At the HSE06@PBE level, the (11-20) surface of Na2PdC2 [P-3m1] (8.9 Å film) shows a calculated minimum direct energy gap of 1.653 eV. In experiments on bulk Na2PdC2 (P-3m1), the smallest direct gap is 2.09 eV (powder, diffuse reflectance).
According to DFT (r2SCAN), the (11-20) SnSi4C3Ge2 surface [R3m, no. 160] (7.0 Å thin film) (remark: doubtful: it includes the strain energy of another functional's geometry) has a specific surface energy of 1.00 J m-2.
At the DFT-PBE level, the (001) HfO2 surface [Pbca, no. 61] (5.1 Å thin film) shows a nearest-neighbor distance averaged over all atoms of 2.025 Å, a height difference between the highest and lowest nuclei in the film of 4.299 Å and a shortest interatomic distance of 1.943 Å.
According to DFT-PBE, neutral cadmium on the tellurium site (next to 3 Cd and 3 Sn) in CdSnTe3 [R3m, no. 160] (supercell size: 35 atoms) has a mean outward relaxation of the nearest neighbours around the defect of 0.069 Å and a maximum atomic displacement in the host lattice of 0.269 Å.
At the PET-OMat-S (machine-learned potential) level, a neutral vacancy on the carbon sublattice (site 2 of 3) in Si7C3Ge4 [R3m, no. 160] (vs. pure elements, 42 atoms/cell) shows an E_f of -1.02 eV.
At the DFT-PBEsol level, the (11-20) TiHfCN surface [R3m, no. 160] (7.9 Å thin film) (remark: doubtful: it includes the strain energy of another functional's geometry) shows a specific surface energy of 3.38 J m-2.
At the vdW-DF-cx level, NiPt [P-6m2] shows a density of states N(E) averaged over approximately E_F ± 0.2 eV of 1.833 states/eV per atom, a mean Fermi speed of 2.415 10⁵ m/s, a spin polarization near E_F of -75.48 % and a largest atomic spin magnetic moment of 0.806 Bohr magnetons. In experiments on Ni0.5Pt0.5 (alloy, Fm-3m), the ordered moment is 0.28 μB (for Ni, magnetic diffuse neutron scattering).
At the DFT (r2SCAN) level, ordered Mg0.5Cd0.5Se [I-42d, no. 122] shows a calculated minimum direct energy gap of 2.163 eV.
According to DFT-PBEsol, the (11-20) gamma-MoC surface [P-6m2, no. 187] (5.8 Å thin film) has a density of states N(E) averaged over approximately E_F ± 0.2 eV of 0.567 states/eV per atom.
According to DFT (LDA), a two-dimensional crystal of ordered Cd0.5Zn0.5ClBr [Cm, no. 8] (2 layers thick) has an EA of 4.15 eV.
At the r2SCAN+rVV10 level, a sheet of AlGa2N3 [Fmm2] (2 layers) shows an ionisation energy of 5.65 eV.
According to r2SCAN+rVV10, a neutral Ti vacancy (site 3 of 3) in Ba2SrTi3O9 [P4mm] (30-atom cell) has a M_tot per cell of 3.948 Bohr magnetons and a largest atomic spin magnetic moment of 0.489 Bohr magnetons.
According to PET-OMAD-S (machine-learned potential), Ge has a VRH shear modulus G of 39.44 GPa, a VRH Young's modulus of 97.97 GPa, an elastic constant C11 of 101.6 GPa, an elastic constant C12 of 44.11 GPa, an elastic constant C44 of 48.73 GPa and a Poisson's ratio (Hill) of 0.242. When it is measured, the shear modulus is 55.3 GPa, the Young's modulus is 132 GPa, the C11 is 128.5 GPa (single crystal, 298 K, adiabatic), the C12 is 47.9 GPa (diamond, single crystal), the C44 is 67 GPa (diamond, single crystal) and the Poisson's ratio is 0.28.
At the DFT (LDA) level, a neutral vacancy on the arsenic sublattice (next to 1 As and 4 Br) in a sheet of As4P3Br3 (supercell size: 30 atoms) (remark: doubtful) shows a WF of 5.91 eV.
According to PET-OMat-S (machine-learned potential), Ti2ZrCN2 [I4mm] has an enthalpy of formation of -1.48 eV atom⁻¹.
At the PBE+D3(BJ) level, arsenic at the sulfur position (site 2 of 4) in HfSn3S8 [P2/m, no. 10] (As doping level: 12.5%) (remark: doubtful) shows a M_tot per cell of 0.117 Bohr magnetons and a largest atomic spin magnetic moment of 0.034 Bohr magnetons.
According to hybrid DFT (HSE06), a neutral Ga-on-P antisite (site 2 of 6) in InGa4AlP6 [P1] (24-atom cell) has a calculated width of the largest electronic gap close to E_F of 0.866 eV, a calculated energy gap between occupied and unoccupied states of 0.000 eV, a M_tot per cell of 0.000 Bohr magnetons and a largest atomic spin magnetic moment of 0.000 Bohr magnetons.
According to DFT-PBEsol, the (110) surface of Pb5S4Te [I4/m] (13.4 Å film) has an ionisation energy of 4.33 eV.
According to DFT (r2SCAN), the (100) surface of Cd2HgSSe2 [Imm2] (4.3 Å film) has an ionisation energy of 5.83 eV.
At the HSE06@PBE level, the (100) surface of rutile SnO2 [P42/mnm] (11.9 Å film) shows a calculated electronic band gap of 2.90 eV. Measurements on bulk SnO2 (P42/mnm) find a band gap of 3.6 eV (bulk).
At the DFT-PBEsol level, YInSc3N5 [Cm, no. 8] shows an average distance between Y and its 6 nearest neighbours of 2.346 Å and an average distance between In and its 6 nearest neighbours of 2.342 Å.
At the HSE06@PBE level, the (110) ordered Ga0.5Al0.5N surface [P4/mmm, no. 123] (6.2 Å thin film) shows a calculated electronic band gap of 1.57 eV.
According to DFT-PBEsol, the (001) alpha-cristobalite SiO2 surface (12.4 Å thin film) has a calculated minimum direct energy gap of 3.754 eV. When bulk SiO2 (P42/mnm) is measured, the optical gap is 8.75 eV (single crystal, 290 K, optical absorption threshold).
At the HSE06@PBE level, the (010) surface of InGaAlP3 [Imm2] (6.0 Å film) shows an ionisation energy of 5.78 eV.